{"compound": "monoclinic ordered SrHf₀.₅Zr₀.₅O₃", "space_group": "Pm, monoclinic", "method": "r2SCANh", "calculated energy gap [eV]": 5.0}
{"compound": "tetragonal Cu₂NiZn", "space_group": "P4/mmm, tetragonal", "method": "DFT-r2SCAN", "calculated energy gap [eV]": 0.0}
{"compound": "cubic ILi₆O₅P", "space_group": "F4̄3m, cubic", "method": "DFT-HSE06", "calculated energy gap [eV]": 6.9}
{"compound": "SrY2O4", "space_group": "Fd-3m", "method": "DFT-HSE06", "calculated energy gap [eV]": 5.3, "experimental value": "SrY2O4 (Pnma): band gap 6.1 eV (vacuum-ultraviolet reflectance)"}
{"compound": "trigonal GeLaO₆Ta", "space_group": "P3̄1c, trigonal", "method": "DD-r2SCANH", "calculated energy gap [eV]": 6.3}
{"compound": "trigonal C₂Sc₃", "space_group": "P3̄m1, trigonal", "method": "r2SCAN+rVV10", "calculated energy gap [eV]": 0.0}
{"compound": "tetragonal CdCu₂O₄", "space_group": "I4₁/amd, tetragonal", "method": "DFT-HSE06", "calculated energy gap [eV]": 2.4}
{"compound": "kesterite-type Cu₂MgSe₄Sn", "system": "+3% shear strain between [110] and [001]", "method": "optB88-vdW", "calculated energy gap [eV]": 0.0}
{"compound": "tausonite (O₃SrTi)", "system": "+1.12% shear strain between [110] and [001]", "method": "r2SCAN+D3(BJ)-ATM", "calculated energy gap [eV]": 2.2, "experimental value": "unstrained O3SrTi (Pm-3m): band gap 3.2 eV (powder, photoelectrochemical photocurrent spectrum)"}
{"compound": "monoclinic ordered Mg₀.₇₅Zn₀.₂₅O", "space_group": "C2/m, monoclinic", "system": "+1.6% biaxial strain in the (010) plane, other dimensions held", "method": "DFT-HSE06", "calculated energy gap [eV]": 4.9}
{"compound": "rhombohedral ordered Sn₀.₃₇₅Ge₀.₃₇₅Si₀.₂₅", "space_group": "R3m, rhombohedral", "method": "DFT-PBEsol", "calculated energy gap [eV]": 0.0}
{"compound": "rhombohedral CoCuRu₂", "space_group": "R3̄m, rhombohedral", "method": "DFT-HSE06", "calculated energy gap [eV]": 0.0}